Zn3TeN4 (I-42m, #121) / LDA (remark: without LO-TO splitting) / highest Γ-point phonon frequency 633 cm-1
TiAs2S6 (R3) / LDA / lowest zone-center optical phonon frequency (negative if imaginary) 86.40 cm-1
ordered Ga0.75Al0.25N (I-42m, #121), under uniaxial strain of -4.5% in the [001] direction / r2SCAN / lattice parameter along the a axis 4.546 Å / cell parameter along the c axis 8.534 Å / volumetric mass density 5.502 g cm⁻³ / average nearest-neighbor distance ⟨dNN⟩ 1.905 Å / min. Al–1NN distance 1.880 Å / longest Al bond length in the first coordination shell 1.880 Å
CsFr3Br4I4 (Amm2, #38) / SOGGA / electron effective mass m* 0.82 m_0
ordered ZrNbSn0.75Ge0.25 (Amm2, #38) / PET-OMat-S (machine-learned potential) / formation energy from the elements -0.5 eV atom⁻¹
CsNaS (P-6m2) / PET-OMAD-S (machine-learned potential) / mean atomic volume 31 Å³ per atom [experiment: CsNaS (P4/nmm): volume = 30.43 Å³/atom (diffraction)]
Hg2Cd3MgS6 (P3m1, #156) / N12 (remark: doubtful) / ε(0) 12
V2NbHfC4 (P2/m, #10) / PBEsol / formation energy from the elements -0.6 eV atom⁻¹
InHgMoF6 (P312, #149), lattice fixed to that of MoZnInF6 / mBEEF / magnetic moment per atom 0.3 μB/atom
FeMn4 (I4/m) / PBEsol+DMFT (remark: not the ground state) / long-time d-shell moment in the paramagnet (maximum over sites) 0.573 μB / max. d-shell μ_inst 2.101 μB / quasiparticle mass renormalization 1.741
ordered CuIn0.5Ga0.5O2 (P2/m, #10) / PBEsol / lowest zone-center optical phonon frequency (negative if imaginary) 49.13 cm-1
ordered Si0.3Ge0.7 (R3m, #160) / AM05 / calculated band gap Eg 0.3 eV
argutite (germanium oxide), sheared by +1.5% between the [001] and [100] axes / r2SCAN / lowest zone-center optical phonon frequency (negative if imaginary) 166.3 cm-1
dinickel boride (P6_3/mmc, #194) / RPA@r2SCAN / formation energy from the elements 0.0 eV atom⁻¹ [experiment: Ni2B (tetragonal, I4/mcm): formation enthalpy = -63.8 kJ/mol, or -0.22 eV/atom (298 K)]
ordered Ge0.25Si0.75C (P-4m2, #115) / HISS / calculated lowest direct bandgap 2.830 eV
GaZn2AgBa (Imm2, #44) / PBEsol / mean atomic volume 22 Å³ per atom